Calculated properties

compound, space group, system, experiment, functional, remark, magnetization M [Bohr magnetons per atom]
L12 FePt3, "Pm-3m, no. 221", -, "Fe0.25Pt0.75 (alloy, Fm-3m): saturation moment per atom 0.94 μB (4.2 K, magnetization)", optB88-vdW, not the ground state, 1.1
triclinic SrFe2P4O14, "P-1, no. 2", AFM stacking of FM (001) layers, -, PBEsol0, -, 0.0
rhombohedral FeNiSi2O6, "R-3, no. 148", biaxially strained by +2% in the (0001) plane, -, DFT (PBE), -, 0.6
cubic perovskite strontium ferrate(IV), "Pm-3m, no. 221", -, "saturation moment per atom 0.7 μB (in a saturating field, 4 K, pulsed-field magnetization along [111])", DFT (PBE), -, 0.7
orthorhombic Li4MoFe3P4, "Amm2, no. 38", -, -, revPBE, -, 0.2
rhombohedral Ta4CrC5, "R-3m, no. 166", -, -, WC, -, 0.2
tetragonal Sr2RuNbO6, "P4/mmm, no. 123", biaxially strained by +0.8% in the (110) plane, -, DFT (PBE), -, 0.1
triclinic Na2CoMo2O8, "P-1, no. 2", -, -, PBE+U, -, 0.0
γ′-trinickel aluminide, "Pm-3m, no. 221", pressure: 12 GPa, "Ni3Al (L12, Pm-3m) at ambient pressure: saturation moment per atom 0.0575 μB", DFT (PBEsol), -, 0.2
orthorhombic MgCdNiO3, "Cmc2_1, no. 36", lattice parameters set to MgCdZnO3 values, -, DFT (PBEsol), -, 0.3
cubic LiCr4Ni3O12, "Im-3, no. 204", -, -, PBE+U, -, 0.7
rhombohedral Li4Fe3CoO8, "R-3m, no. 166", uniaxially strained by -0.5% along [0001], -, DFT (PBE), -, 0.8
Cr2SbO6, P42/mnm, -, -, PBE+U, -, 0.6
rhombohedral CrF3 (chromium(III) fluoride), "R-3c, no. 167", AFM stacking of FM (10-10) layers, -, PBEsol+U, -, 0.0
orthorhombic Zr5Fe2B2C5, "Cmmm, no. 65", -, -, DFT (PBE), -, 0.0
rhombohedral GdGa3B3, "R3m, no. 160", -, -, DFT (r2SCAN), -, 1.0